Calculated properties

CoAl₂O₄ (space group Fd3̄m) | PBE | magnetization M: 0.00 Bohr magnetons per atom
Fe₂CoPd (space group P4/mmm) | r²SCAN | magnetization M: 2.08 Bohr magnetons per atom
Ba3SrNi2O6 (space group Cc) | PBE+U | magnetization M: 0.00 Bohr magnetons per atom
NiIrCo (space group P3m1), +4.5% shear strain between [0001] and [11-20] | PBE (remark: doubtful) | magnetization M: 0.00 Bohr magnetons per atom
scheelite-type CeAsO₄, cell parameters taken from SmAsO₄ | r²SCAN | magnetization M: 0.17 Bohr magnetons per atom
EuAg₅In (space group Pnma) | PBE+U | magnetization M: 0.00 Bohr magnetons per atom
Fe₆GaSn (space group P6̄m2), ferromagnetic order | PBE | magnetization M: 1.65 Bohr magnetons per atom
SrFeBO₄ (space group Ccc2) | PBE+U | magnetization M: 0.00 Bohr magnetons per atom
Cs2CuF6 (space group Fm-3m), -3% biaxial strain in the (001) plane | rSCAN | magnetization M: 0.11 Bohr magnetons per atom
Ba2FeNbO6 (space group P4/mmm), at 7.5 GPa | r²SCAN | magnetization M: 0.48 Bohr magnetons per atom
AuMnSb (space group I4̄m2), cell parameters taken from CuMnSb | LDA | magnetization M: 0.00 Bohr magnetons per atom
MnBi2SnO6 (space group Cm) | r²SCAN | magnetization M: 0.48 Bohr magnetons per atom
TaVS₅ (space group Pm), at p = 6 GPa | PBE | magnetization M: 0.00 Bohr magnetons per atom
MnTe (space group P6₃/mmc), at p = 4 GPa | LDA | magnetization M: 0.00 Bohr magnetons per atom
α-LiFePO₄, (001) biaxial strain, ε_∥ = -3%, ε_⊥ = 0 | r²SCAN (remark: not the ground state) | magnetization M: 0.57 Bohr magnetons per atom; vs experiment: unstrained LiFePO4 (orthorhombic olivine, Pnma): saturation moment per atom 0.6286 μB (single crystal, in a saturating field, 5 K, pulsed-field magnetization)
ZnMnO2 (space group C2/m) | LDA+U | magnetization M: 0.00 Bohr magnetons per atom
CrOsHgZn (space group P4mm), at 8 GPa | PBEsol | magnetization M: 0.76 Bohr magnetons per atom
Mn4GaAlB4 (space group C2/m), +1.5% biaxial strain in the (010) plane | revPBE | magnetization M: 0.19 Bohr magnetons per atom
ScBi₂FeO₆ (space group R3) | HSE06 | magnetization M: 0.50 Bohr magnetons per atom
Mn₂FeTe₃ (space group R32), (0001) biaxial strain, ε = -2.25% | WC | magnetization M: 1.56 Bohr magnetons per atom
In2VCS (space group P-6m2) | PBE | magnetization M: 0.12 Bohr magnetons per atom
MnTe₂ (space group Pa3̄), (110) biaxial strain, ε_∥ = +3%, ε_⊥ = 0 | LAK | magnetization M: 1.25 Bohr magnetons per atom
NaFeF3 (space group Cmcm), spins alternating (001) planes | PBE0 | magnetization M: 0.00 Bohr magnetons per atom
Fe₃CoB₄ (space group Imm2), uniaxially strained by +1% along [100], zero transverse strain | SCAN | magnetization M: 0.61 Bohr magnetons per atom